At the PBEsol+SOC level, LaCuGe in No. 187 ((0001) biaxial strain, ε = +1.5%) shows a volume per atom of 21.6 Å^3/atom.

According to PET-OMat-S (machine-learned potential), ZrTiVN3 in No. 156 ((11-20) biaxial strain, ε = -4.5%) has a volume per atom of 9.7 Å^3/atom.

At the DFT (PBEsol) level, NaAlSe2 in No. 122 (uniaxial strain ε = +1.6% along [110]) shows a volume per atom of 25.7 Å^3/atom. When unstrained NaAlSe2 (C2/c) is measured, the volume is 24.88 Å³/atom (diffraction).

At the HSE06 hybrid DFT level, Cs2KHfOF5 in I4mm shows a volume per atom of 20.3 Å^3/atom.

According to PET-OMat-S (machine-learned potential), Nb2TaSiGe5 in No. 5 ((001) biaxial strain, ε = -2.4%) has a volume per atom of 15.6 Å^3/atom.

According to HSE06+D3, C2ZnN2 in No. 122 (under 12 GPa) has a volume per atom of 12.6 Å^3/atom.

According to SOGGA11, Ni3Ag3Ga2 in No. 47 has a volume per atom of 15.0 Å^3/atom.

At the PET-OMat-S (machine-learned potential) level, Ti2CrCoPt2Al2 in No. 22 shows a volume per atom of 14.1 Å^3/atom.